First-principles data

Within PET-OMat-S (machine-learned potential), PdCoGe (P4/nmm) is found to have a volume per atom of 13.9 A^3/atom.
Within bond-order (force field), CdZnTe2 (Pmc21) is found to have a volume per atom of 30.6 A^3/atom.
Ge2N2O (Cmc21) was studied in MACE-MPA-0 (machine-learned potential), where its volume per atom equals 14.2 A^3/atom. As measured, it has a volume of 13.68 Å³/atom (diffraction).
Within r²SCAN+D3(BJ), MoW2S5Se (Cm) is found to have a volume per atom of 18.4 A^3/atom.
LaTaO4 (P2/c) was studied in MACE-MPA-0 (machine-learned potential), where its volume per atom equals 14.1 A^3/atom. In experiments on LaTaO4 (Cmc21), the volume is 13.61 Å³/atom (diffraction).
CdZnS2 (P-4m2) was studied in Stillinger-Weber (force field), where its volume per atom equals 22.2 A^3/atom.
Within DFT-PBEsol, V2LiNaO6 (C2/c) is found to have a volume per atom of 13.5 A^3/atom. Experimentally, V2LiNaO6 (C2/c) has a volume of 13.27 Å³/atom (diffraction).
Ag2KAsO4 (I-42m) was studied in DFT-r2SCAN, where its volume per atom equals 15.3 A^3/atom. Measurements on Ag2KAsO4 (I-42m) find a volume of 15.42 Å³/atom (293 K, diffraction).